Simulation summary

Calculations on Cs2TeSe2 in #36 (+0.8% [010] uniaxial strain) with DFT (PBE) yield a volume per atom of 41 Å³ per atom.

With DFT (PBE), we obtain for Hg4SnGeSe8 in C2 (+1.2% uniaxial strain along [010]) a volume per atom of 29 Å³ per atom.

With DFT (PBEsol), we obtain for Sn3Si5C4Ge4 in #156 (at p = 2.5 GPa) a volume per atom of 17 Å³ per atom.

Calculations on 2H-MoS2 in #194 (at p = 1 GPa) with rev-vdW-DF2 yield a volume per atom of 17 Å³ per atom. Experimentally, MoS2 (P63/mmc) at ambient pressure has a volume of 17.86 Å³/atom (diffraction).

With r2SCAN+rVV10, we obtain for Pb2NbZrO6 in #225 (+1.5% [110] uniaxial strain) a volume per atom of 14 Å³ per atom.

Calculations on Cr3Si-type V3Pt (+2% [001] uniaxial strain) with DFT (PBE) yield a volume per atom of 14 Å³ per atom. Experiment gives unstrained V3Pt (Pm-3n) a volume of 13.89 Å³/atom (diffraction).

With PET-OMAD-S (machine-learned potential), we obtain for Hf3SnO8 in Pmm2 a volume per atom of 11 Å³ per atom.

Calculations on LaGa2 in P6/mmm (+1.5% biaxial strain in the (0001) plane) with DFT (PBEsol) yield a volume per atom of 24 Å³ per atom. In the lab, unstrained LaGa2 (P6/mmm) shows a volume of 23.79 Å³/atom (diffraction).

With PBE+U, we obtain for Ca2Co2SiO7 in #113 a volume per atom of 13 Å³ per atom.

With DFT (PBEsol), we obtain for Pt3RuSiGe3 in #6 a volume per atom of 15 Å³ per atom.

With PET-MAD-S 1.6 (machine-learned potential), we obtain for HfZr3C2N2 in #8 (-1.5% (100) biaxial strain) a volume per atom of 12 Å³ per atom.

Calculations on Li2VNbO6 in #225 with DFT (PBEsol) yield a volume per atom of 11 Å³ per atom.

Calculations on SrCaTi2O6 in #225 with DFT (PBEsol) yield a volume per atom of 12 Å³ per atom.

Calculations on Ga3Y2Sb5 in #44 with PET-MAD-S 1.6 (machine-learned potential) (remark: doubtful: it relaxed to a cell whose proportions differ from the given one's by over 8%) yield a volume per atom of 31 Å³ per atom.

Calculations on ReO3-type WO3 with r2SCAN meta-GGA yield a volume per atom of 14 Å³ per atom. Experiment gives WO3 (P21/c) a volume of 13.24 Å³/atom (diffraction).

Calculations on AgAuS in #70 (+1.2% (001) biaxial strain) with DFT (PBEsol) yield a volume per atom of 20 Å³ per atom.

With rev-vdW-DF2, we obtain for SnTe in #194 a volume per atom of 33 Å³ per atom. In experiments on SnTe (Fm-3m), the volume is 31.45 Å³/atom (diffraction).

Calculations on SnSi3CGe3 in #25 (-1.2% (001) biaxial strain) with r2SCAN meta-GGA yield a volume per atom of 19 Å³ per atom.

Calculations on Sn2S3Se in #156 (+1% (0001) biaxial strain) with SevenNet-0+D3(BJ) (machine-learned potential) yield a volume per atom of 23 Å³ per atom.

With DFT (PBEsol), we obtain for CuAlO2 in Pna21 (+2% biaxial strain in the (010) plane) a volume per atom of 11 Å³ per atom. Experiment gives unstrained CuAlO2 (R-3m) a volume of 10.04 Å³/atom (diffraction).

With r2SCAN+rVV10, we obtain for ZnGeO2 in P4mm (at 1 GPa) a volume per atom of 14 Å³ per atom.

With Tersoff (force field), we obtain for Ge3Si7 in #44 (-1.6% (001) biaxial strain) a volume per atom of 20 Å³ per atom.

With SevenNet-0 (machine-learned potential), we obtain for MgAl2ZrO6 in Imm2 a volume per atom of 10 Å³ per atom.

With DFT (PBEsol), we obtain for antiperovskite MnFe3N a volume per atom of 11 Å³ per atom.